DFT results

At the DFT (PBE) level, MnRuCo2Pb2 (space group P-3m1) shows an average volume per atom of 16 A^3/atom. According to HSE06@PBE, K2NiF4-type dicalcium silicate (+2% equibiaxial strain in (110), other strain components zero) has a calculated min. direct gap of 7.033 eV. At the DFT (PBE) level, TiTaRu2 (space group Fm-3m) shows a calculated bandgap of 0.0 eV. As measured, unstrained GaAs (F-43m) has a highest zone-centre phonon of 269.1 cm⁻¹ (polycrystal, 295 K, micro-Raman). At the bond-order (force field) level, GaAs (gallium arsenide) (+1.6% [110] uniaxial strain) (remark: without LO-TO splitting) shows a highest optical phonon frequency at Γ of 303 cm^-1. According to PET-OMat-S (machine-learned potential), rhombohedral Ir4Cd (space group R-3m) (-1.5% (0001) biaxial strain) has an average volume per atom of 15 A^3/atom. At the DFT-LDA level, orthorhombic Sn2ScTaO6 (space group Pmm2) shows a heat of formation of -2.7 eV/atom. At the GW (G0W0 from PBE) level, cubic rubidium zinc fluoride (applied [110]–[001] shear of +1.5%) shows a calculated bandgap of 7.1 eV. As measured, unstrained LaH2 (Fm-3m) has a volume of 15.17 Å³/atom (diffraction). According to DFT (r2SCAN), fluorite-type LaH2 (space group Fm-3m) (+1.5% uniaxial strain along [001]) has an average volume per atom of 15 A^3/atom. According to DFT (PBEsol), ZrGe3O8 (space group C2/m) has an electron effective mass of 0.31 mₑ. According to LAK, BiRuAl2O6 (space group R3) has a net magnetic moment μ of 0.1 μB per atom. At the DFT (PBEsol) level, trigonal CdZnSeTe (space group P3m1) (+0.8% [11-20] uniaxial strain) shows an average volume per atom of 28 A^3/atom. At the DFT (PBE) level, CuAu-I ordered In0.5Ga0.5As (space group P-4m2) shows a calculated density of 5.213 g/cc, an avg. NN distance rNN of 2.554 Å, a unit cell dimension a of 4.213 Å, a unit cell dimension c of 6.000 Å and an avg. NN distance at the In site (4 neighbors) of 2.655 Å. According to DFT (PBEsol), orthorhombic WNbO4 (space group Cmmm) (+1.5% (001) biaxial strain) has a lowest optical phonon frequency at Γ (imaginary shown as negative) of 150.9 cm^-1. According to PET-OMat-S (machine-learned potential), tetragonal CoCu3 (space group I4/mmm) has an elastic constant C44 of 89.13 GPa, a ν_VRH of 0.337, an aggregate compressional wave velocity VP of 5.010 km/s, a shear sound speed (polycrystalline) of 2.486 km/s and a Debye temperature from elastic constants of 366.9 K. According to Stillinger-Weber (force field), rhombohedral Hg7S4Se3 (space group R3m) (remark: without LO-TO splitting) has a highest optical phonon frequency at Γ of 343 cm^-1. According to PET-MAD-S 1.6+D3(BJ) (machine-learned potential), Pb2HfTiO6 (space group Pmm2) (+2.4% biaxial strain in the (001) plane) has an average volume per atom of 14 A^3/atom.